* ZnBaAsF (P4/nmm), on the lattice of BaZnPF: LAK directionally averaged hole effective mass (harmonic mean) 0.455 m0
* 2H-tungsten diselenide (P63/mmc): LDA directionally averaged hole effective mass (harmonic mean) 0.673 m0 [measured: WSe2 (single layer, P63/mmc): hole mass = 0.54 m_e (monolayer, film, ARPES)]
* hexagonal lithium iodide, -0.75% biaxial strain in the (0001) plane: PBEsol directionally averaged hole effective mass (harmonic mean) 0.884 m0, strain energy 0.260 meV atom⁻¹, average of the two in-plane principal stresses (tension taken as positive) -0.175 GPa
* Ga7AlSb8 (P-4m2): PBE (remark: doubtful: the gap is so narrow that the bands may be inverted) directionally averaged hole effective mass (harmonic mean) 0.039 m0
* NbOBrI, sheet: LAK (remark: doubtful) directionally averaged hole effective mass (harmonic mean) 2.345 m0
* 2H-WSSe, -2% biaxial strain in the (0001) plane: r2SCAN directionally averaged hole effective mass (harmonic mean) 0.768 m0
* SnGeSiSe6 (P2), -0.8% biaxial strain in the (100) plane: PBEsol+D3(BJ) (remark: doubtful: the gap is so narrow that the bands may be inverted) directionally averaged hole effective mass (harmonic mean) 0.996 m0
* GaAl2InSc4N8 (P2/m), -1% uniaxial strain along [010]: r2SCAN+rVV10 directionally averaged hole effective mass (harmonic mean) 0.321 m0
* Pb2ZrTiO6 (Amm2): AM05 directionally averaged hole effective mass (harmonic mean) 0.566 m0
* SnSi6Ge7 (R3), -1.6% biaxial strain in the (0001) plane: GFN1-xTB (tight binding) (remark: doubtful: the gap is so narrow that the bands may be inverted) directionally averaged hole effective mass (harmonic mean) 0.205 m0
* ScBN2 (P3m1), on the lattice of AlBN2: r2SCAN directionally averaged hole effective mass (harmonic mean) 0.653 m0
* LuRbPI (R3m), at 4 GPa: r2SCAN (remark: doubtful) directionally averaged hole effective mass (harmonic mean) 0.984 m0
* MgZnCl4 (C2/m), +1.6% biaxial strain in the (100) plane, other dimensions held: PBE+D3(BJ) (remark: doubtful) directionally averaged hole effective mass (harmonic mean) 1.929 m0
* Si7Ge (P-43m): PBEsol (remark: doubtful: the gap is so narrow that the bands may be inverted) directionally averaged hole effective mass (harmonic mean) 0.209 m0
* Cd4S3Se (Pm): LDA directionally averaged hole effective mass (harmonic mean) 0.228 m0
* cesium niobium oxide Cs3NbO8 (I-42m): PBEsol (remark: doubtful) directionally averaged hole effective mass (harmonic mean) 4.576 m0
* InBN2 (R3m): PBE directionally averaged hole effective mass (harmonic mean) 0.308 m0
* HfZrS4 (P2/m), -2% biaxial strain in the (100) plane: r2SCAN+rVV10 directionally averaged hole effective mass (harmonic mean) 0.645 m0
* GaAl4Sb5 (R3m), -0.75% biaxial strain in the (0001) plane: PBE directionally averaged hole effective mass (harmonic mean) 0.119 m0, strain energy 1.206 meV atom⁻¹, average of the two in-plane principal stresses (tension taken as positive) -0.842 GPa
* hafnium titanate (Pmmm): LAK directionally averaged hole effective mass (harmonic mean) 2.173 m0
* MoO3, sheet: GLLB-SC directionally averaged hole effective mass (harmonic mean) 1.380 m0
* yttrium tantalum niobium oxide Y2TaNbO8 (P2), +3% uniaxial strain along [010], other dimensions held: PBE directionally averaged hole effective mass (harmonic mean) 2.165 m0, strain energy 4.437 meV atom⁻¹, uniaxial stress σ (positive in tension) 3.843 GPa
* ZrGeTe4 (Cmc21): r2SCAN directionally averaged hole effective mass (harmonic mean) 0.390 m0
* magnesium germanium nitride (R3m): PBE (remark: doubtful) directionally averaged hole effective mass (harmonic mean) 0.510 m0